Simulation summary

Ni₅Cu₇ (space group Pmm2), neutral Ni vacancy (V_Ni) (site 4 of 5), periodic cell with 48 atoms
functional: r²SCAN
density of states within about 0.4 eV of the Fermi level: 0.785 states/eV per atom
spin polarisation near the Fermi level: -46.71 %
net spin moment of the cell: 8.556 μB
largest spin moment on one atom: 0.665 μB

YMn₂Ge₂ (space group I4/mmm)
functional: HSE
density of states within about 0.4 eV of the Fermi level: 0.254 states/eV per atom
spin polarisation near the Fermi level: -26.22 %
largest spin moment on one atom: 4.079 μB
measured: ordered moment = 2.23 μB (for Mn, 2 K, neutron powder diffraction)

ZrPdNiSn (space group F-43m), neutral Sn vacancy, 32-atom cell
functional: HSE
density of states within about 0.4 eV of the Fermi level: 0.348 states/eV per atom

Ga₅AlN₂As₄ (space group Cm), C-on-N substitution (C_N) (site 1 of 2), substitution level 1/6
functional: r2SCAN+D4
density of states within about 0.4 eV of the Fermi level: 0.111 states/eV per atom

Ta₂V₃Ni (space group R3̄m), Mn-on-Ta substitution (Mn_Ta), substitution level 1/8
functional: r²SCAN
density of states within about 0.4 eV of the Fermi level: 1.008 states/eV per atom
spin polarisation near the Fermi level: -0.79 %
net spin moment of the cell: 3.132 μB
largest spin moment on one atom: 3.530 μB

V12AuGa3 (space group Pmmm)
functional: HSE
density of states within about 0.4 eV of the Fermi level: 0.891 states/eV per atom

IrPd3Ni4Si8 (space group Cm), neutral H interstitial, 32-atom cell
functional: r2SCAN+rVV10
density of states within about 0.4 eV of the Fermi level: 0.279 states/eV per atom

Ga2SbS4 (space group I4/m), Ge substituting for Sb, 1 in 4
functional: GGA-PBEsol
remark: doubtful: the average over energy may be far from the value at the Fermi level itself, and can even change the other way
density of states within about 0.4 eV of the Fermi level: 0.310 states/eV per atom

Mg₃Pt₄Zn (space group C2/m), Pb-on-Mg substitution (Pb_Mg) (next to 8 Pt and 4 Zn), substitution level 1/12
functional: r2SCAN+rVV10+SOC
remark: doubtful
density of states within about 0.4 eV of the Fermi level: 0.236 states/eV per atom

Ti₂MnIr₂CuGa₂ (space group P4̄m2), Sn-on-Ga substitution (Sn_Ga), substitution level 1/8
functional: HSE
density of states within about 0.4 eV of the Fermi level: 0.250 states/eV per atom

Zr₅Ru₆Al (space group Immm), neutral Zr vacancy (V_Zr) (site 3 of 3), periodic cell with 24 atoms
functional: HSE
density of states within about 0.4 eV of the Fermi level: 0.404 states/eV per atom

Nb2Mn3Ge (space group P63/mmc)
functional: GGA-PBEsol
density of states within about 0.4 eV of the Fermi level: 1.071 states/eV per atom
spin polarisation near the Fermi level: 46.29 %
shear modulus (Hill average): 97.35 GPa
Young's modulus (Hill average): 256.0 GPa
elastic constant C11: 357.9 GPa
elastic constant C12: 178.6 GPa

Ti₃AuC (space group Cmcm), N-on-C substitution (N_C), substitution level 1/6
functional: r²SCAN
density of states within about 0.4 eV of the Fermi level: 0.699 states/eV per atom

Sc₂Ge₃Te₆ (space group Cm)
functional: DFT-LDA
density of states within about 0.4 eV of the Fermi level: 0.224 states/eV per atom

Sc₅SiS₄ (space group I4/m), Al-on-Si substitution (Al_Si), substitution level 1/4
functional: r²SCAN
density of states within about 0.4 eV of the Fermi level: 0.404 states/eV per atom

SrCo₂Ga₉ (space group P6/mmm)
functional: GGA-PBEsol
remark: doubtful
density of states within about 0.4 eV of the Fermi level: 0.245 states/eV per atom